| Compound | Symmetry | Case | Functional | Atomic volume [Å³/atom] | measured |
|---|---|---|---|---|---|
| rhombohedral InBi3Te3 | R3m, #160 | - | optB88-vdW | 35.2 | - |
| SrSbP | P4/nmm | +2.4% biaxial strain in the (001) plane | PET-MAD-S 1.6 (machine-learned potential) | 30.2 | - |
| orthorhombic In4SnSiO10 | Amm2, #38 | - | LDA | 13.0 | - |
| orthorhombic NbW2Mo2Si10 | Fmmm, #69 | +0.8% biaxial strain in the (100) plane | PBEsol | 13.7 | - |
| hexagonal WSSe | P-6m2, #187 | at 1.5 GPa | r2SCAN+rVV10+SOC | 18.8 | - |
| trigonal ZrSnS3Se | P3m1, #156 | +0.75% uniaxial strain along [1-100] | PET-OMat-S+D3(BJ) (machine-learned potential) | 22.9 | - |
| VPtNi | Imm2 | -1% uniaxial strain along [100] | MACE-MPA-0 (machine-learned potential) | 13.2 | - |
| trigonal CdZnSSe | P3m1, #156 | - | LDA | 22.6 | - |
| monoclinic WMoGeSi3 | Cm, #8 | +3% biaxial strain in the (001) plane | PBEsol | 14.3 | - |
| orthorhombic CaCoSO | Cmcm, #63 | - | PBE | 15.5 | - |
| Tl2WCl6 | Fm-3m | - | PBE | 28.4 | - |
| GeSSe | P3m1 | +2% uniaxial strain along [11-20] | LDA | 20.1 | - |
| orthorhombic Ho2Co3Si5 | Ibam, #72 | - | PBE | 14.7 | - |
| AgLiTa2O6 | Cmmm | at 2 GPa | PBE | 12.0 | - |
| LiNiO2 | I41/amd | - | PBE | 8.4 | - |
| epsilon-InSe | P-6m2 | - | LDA | 28.2 | - |
| w-BN | P63mc | +1.5% uniaxial strain along [0001] | PBE+D3(BJ) | 6.0 | unstrained BN (F-43m): volume 5.91 Å³/atom (diffraction) |
| orthorhombic FePd3 | Pmmm, #47 | - | WC | 14.0 | - |
| orthorhombic SnPbGe2 | Pmm2, #25 | -1.6% biaxial strain in the (100) plane | PET-OMAD-S (machine-learned potential) | 29.6 | - |
| monoclinic Ga2Al2N3P | Cm, #8 | +1.2% uniaxial strain along [010] | PBE | 13.5 | - |
| monoclinic Zr4PtZn | C2/m, #12 | +3% uniaxial strain along [100] | PBEsol | 19.7 | - |
| orthorhombic In3AsSb2 | Imm2, #44 | +0.75% uniaxial strain along [100] | PBEsol | 32.5 | - |
| tetragonal Li6ZnO4 | P42/nmc, #137 | +1.5% biaxial strain in the (001) plane | PBE | 9.4 | - |
| trigonal Mg3As2 | - | - | PBE+D3(BJ) | 21.1 | Mg3As2 (Pn-3m): volume 22.70 Å³/atom (diffraction) |